DFT results

hafnium iridium germanide (HfIrGe) [Pnma], (100) surface, 9.7 Å thick film; r2SCAN+D3(BJ)+SOC; computed band gap 0.00 eV [lab value: bulk HfIrGe (Pnma): band gap = 0 eV (a metal, no gap)]
platinum selenide (PtSe4) [P21/c], nanosheet, 2L; HSE06+D3(BJ) (remark: doubtful); computed band gap 0.22 eV
Mg-Bi compound Mg8Bi [I4/mmm], (101) surface, 12.1 Å thick film; r²SCAN; computed band gap 0.00 eV
TiZr2S3Se3 [R3]; CAM-B3LYP; computed band gap 3.55 eV
Zr-Ni-Cu compound Zr2NiCu [P21/m], (001) surface, 11.9 Å thick film; HSEsol+SOC; computed band gap 0.00 eV
gold tin antimonide (AuSnSb) [Pbca], (001) surface, 19.7 Å thick film; PBEsol; computed band gap 0.00 eV
La4TeSe2S5 [P1]; HSE06; computed band gap 1.16 eV
niobium iridium silicide (Nb2IrSi2) [P4/mbm]; HSE06; computed band gap 0.00 eV
Nb-Ir-Pt compound Nb3IrPt2 [P4/mmm], (110) surface, 7.9 Å thick film; HSE06; computed band gap 0.00 eV
Mg-Rh compound MgRh2 [P63/mmc], (10-10) surface, 8.8 Å thick film; HSE06; computed band gap 0.00 eV
Fe-Co-Ni compound FeCoNi2 [P-3m1], (11-20) surface, 3.7 Å thick film; r²SCAN; computed band gap 0.00 eV
Nb2GaC (niobium gallium carbide) [R-3m]; HSE06; computed band gap 0.00 eV
ScSb5Se6Te3 [Cm], nanosheet, 1-layer slab; HSE06+D3; computed band gap 1.31 eV
Sc-Cu-In compound ScCuIn [P-62m], (10-10) surface, 6.3 Å thick film; LDA; computed band gap 0.00 eV
Ru-Sn compound RuSn2 [I4/mcm]; PBEsol; computed band gap 0.00 eV
Ga2Al2S2Te3Se [P1]; MS2; computed band gap 2.28 eV